vdW-DF-C09 gives rhombohedral Ti5C2N3 [R-3m, rhombohedral] a cell volume per atom of 9.6 Å³/atom.

PET-OMAD-S (machine-learned potential) predicts that FeB-type TiSi [Pnma] (-2.4% biaxial strain in the (100) plane) has a cell volume per atom of 14.1 Å³/atom.

DFT-PBE predicts that cubic Ga4Mn [Im-3m, cubic] (+1.2% biaxial strain in the (001) plane) has a cell volume per atom of 18.0 Å³/atom.

rev-vdW-DF2 gives orthorhombic Pb2SSe [Amm2, orthorhombic] a cell volume per atom of 27.4 Å³/atom.

PET-OMat-S+D3(BJ) (machine-learned potential) predicts that double perovskite NbYBa2O6 has a cell volume per atom of 15.3 Å³/atom. Experimentally, it has a volume of 14.99 Å³/atom (diffraction).

DFT-PBEsol predicts that NbCrN2 [P-6m2] has a cell volume per atom of 9.3 Å³/atom.

rigid-ion Morse (force field) gives perovskite ScGdO3 (+3% biaxial strain in the (001) plane) a cell volume per atom of 13.1 Å³/atom. Experimentally, unstrained ScGdO3 (Pnma) has a volume of 12.47 Å³/atom (diffraction).

MACE-MPA-0 (machine-learned potential) gives BaHfTi2O7 [Imma] (at 12 GPa) a cell volume per atom of 11.9 Å³/atom.

MACE-MPA-0 (machine-learned potential) gives hexagonal Ca2H3PO6 [P-62m, hexagonal] (+1.2% uniaxial strain along [0001]) a cell volume per atom of 11.3 Å³/atom.

DFT-PBE gives orthorhombic AlBiO3 [Pmm2, orthorhombic] (at 6 GPa) a cell volume per atom of 11.9 Å³/atom.

DFT-PBE gives SnGe [R-3m] a cell volume per atom of 30.5 Å³/atom.

DFT-r2SCAN predicts that face-centered cubic Ru has a cell volume per atom of 13.6 Å³/atom. Experimentally, Ru (P63/mmc) has a volume of 13.55 Å³/atom (diffraction).

DFT-PBE gives cubic TaN a cell volume per atom of 10.8 Å³/atom. Experimentally, TaN (P6/mmm) has a volume of 11.28 Å³/atom (diffraction).

PET-OMat-S (machine-learned potential) predicts that monoclinic Nb2TaCO2 [Cm, monoclinic] (+0.5% uniaxial strain along [010]) has a cell volume per atom of 11.5 Å³/atom.

r2SCAN+rVV10 predicts that tetragonal TaHfC2 [P4/mmm, tetragonal] has a cell volume per atom of 11.7 Å³/atom.

DFT-PBEsol predicts that rhombohedral Al2Ga2InAs5 [R3m, rhombohedral] has a cell volume per atom of 23.9 Å³/atom.